Calculated properties

formula & symmetry & system & theory & remark & result & measured \\
\hline
ScNb2Mn3 & No. 123 & under 4 GPa pressure & DFT-r2SCAN & doubtful: the cells may be in different spin or electronic states, so their differences needn't come from the stated change & density of states within about 0.2 eV of the Fermi level 0.960 states/eV per atom; spin polarisation near the Fermi level -35.62 %; largest spin moment on one atom 3.206 μB & - \\
TiRh7 & No. 225 & - & DFT-HSE06 & - & Poisson's ratio (Hill average) 0.246; longitudinal speed of sound in a polycrystal 6.567 km/s; transverse speed of sound in a polycrystal 3.811 km/s; elastic Debye temperature 527.4 K & - \\
TiVW & P4/nmm & - & DFT-PBEsol & - & elastic constant C33 245.5 GPa; elastic constant C44 27.96 GPa; Drude plasma energy (mean over directions) 5.470 eV; Drude plasma energy (in the basal plane) 6.121 eV; Drude plasma energy (along c) 3.849 eV; resistivity times mean free path, ρλ (mean over directions) 5.889 10⁻¹⁶ Ω m² & - \\
SbInS3 & No. 161 & - & vdW-DF & without LO-TO splitting & top optical phonon 279 cm⁻¹ & - \\
CsBrF6 (cesium hexafluorobromate) & No. 166 & (11-20) in-plane biaxial strain of +1.5% & PET-OMat-S+D3(BJ) (machine-learned potential) & - & volume 19.6 Å³ per atom & unstrained CsBrF6 (R-3): volume 17.48 Å³/atom (diffraction) \\
cubic magnesium silicide & - & uniaxially strained by -2.4% along [001] & DFT-r2SCAN & without LO-TO splitting & top optical phonon 295 cm⁻¹ & unstrained Mg2Si (Fm-3m): highest zone-centre phonon 266.9 cm⁻¹ (300 K, infrared-active TO mode) \\
Mg3CdS3Se & No. 8 & - & AM05 & - & volume 24.2 Å³ per atom & - \\
monoclinic gallium(III) sulfide & No. 9 & - & DFT-r2SCAN & - & volume 22.0 Å³ per atom & volume 21.34 Å³/atom (294 K, diffraction) \\
SnGe & Pmma & at 2 GPa & WC & - & volume 28.3 Å³ per atom & - \\
CdZn3Se4 & R3m & - & CAM-B3LYP & - & computed band gap 4.34 eV & CdZn3Se4 (alloy, F-43m): band gap 2.46 eV (film, 15 K, photoluminescence) \\
Sc2Ru3Al & Cmmm & - & DFT-r2SCAN & - & electron-phonon coupling constant λ 0.428; electrons' mean free path at 300 K 6.893 nm & - \\
GaS (gallium(II) sulfide) & No. 58 & - & RS-DDH & - & computed band gap 2.80 eV & GaS (P63/mmc): band gap 2.5 eV \\
SnB2TiO6 & R-3 & -0.8% biaxial strain in the (11-20) plane & HLE17 & - & computed smallest direct gap 1.953 eV & - \\
Rb2K2Sr3CaBi4 & Fmm2 & - & DFT-PBEsol & without LO-TO splitting & top optical phonon 173 cm⁻¹ & - \\
BaSrCrTaO6 & F-43m & at 2 GPa & MACE-MPA-0 (machine-learned potential) & not the ground state & lowest optical phonon at the zone centre (negative if imaginary) 40.44 cm⁻¹ & - \\
Ca3GaO & Pm-3m & +0.8% biaxial strain in the (001) plane & HSEsol & doubtful: the k-mesh, or the interpolation on it, may be too coarse; without LO-TO splitting & top optical phonon 313 cm⁻¹ & - \\
I2Br & No. 5 & uniaxially strained by +3% along [010] & r2SCAN+rVV10 & - & computed smallest direct gap 1.709 eV & - \\
Ca2FeO3 & No. 71 & - & PET-OMat-S (machine-learned potential) & - & lowest optical phonon at the zone centre (negative if imaginary) 97.39 cm⁻¹ & - \\
delafossite cuprous aluminate & No. 166 & (11-20) in-plane biaxial strain of -2% & HSE06+BSE & - & binding energy of the lowest direct exciton 0.518 eV; energy of the lowest bright exciton 3.585 eV; refractive index at 589 nm with excitons 2.467 & - \\
In5P3Sb2 & Imm2 & - & HISS & - & computed smallest direct gap 0.551 eV & - \\
Rb2K2BeAs2 & No. 166 & - & DFT-HSE06 & - & highest zone-centre vibration of the computed cell 786.1 cm⁻¹ & - \\
BaNbNO2 & No. 99 & - & DFT-r2SCAN & - & static permittivity 35.5 & - \\
Ti4N3 & Cmmm & -2.25% uniaxial strain along [010], other dimensions held & DFT-r2SCAN & - & lowest optical phonon at the zone centre (negative if imaginary) 226.3 cm⁻¹ & - \\
CaTiPt2In & No. 119 & - & DFT (LDA) & - & density of states within about 0.2 eV of the Fermi level 0.925 states/eV per atom & - \\
InScGe2O7 & C2 & - & DFT-HSE06 & - & mean distance from the In site to its 6 nearest neighbours 2.190 Å & - \\
RbAuS & No. 63 & constrained to the CsAuS lattice & DFT-HSE06 & - & computed smallest direct gap 2.922 eV & - \\
Ta3NbAsBi3 & No. 8 & - & DFT-HSE06 & - & computed band gap 0.00 eV & - \\
Mg2Cd3S5 & R3m & at 2 GPa & DFT-r2SCAN & - & change in volume -3.069 % & - \\
WO2Cl2 (tungsten(VI) dichloride dioxide) & No. 63 & - & DFT (LDA) & without LO-TO splitting & top optical phonon 748 cm⁻¹ & - \\
ScAg5Si & No. 123 & - & rev-vdW-DF2 & - & density of states within about 0.2 eV of the Fermi level 0.512 states/eV per atom & - \\
PtZrSe3Te & P3m1 & - & rVV10 & - & lowest optical phonon at the zone centre (negative if imaginary) 27.73 cm⁻¹ & - \\
ZrSe3 (zirconium triselenide) & No. 11 & uniaxially strained by -2% along [010] & optPBE-vdW & - & computed band gap 0.19 eV & unstrained ZrSe3 (ZrSe3 type, P21/m): optical gap 1.2 eV (optical absorption) \\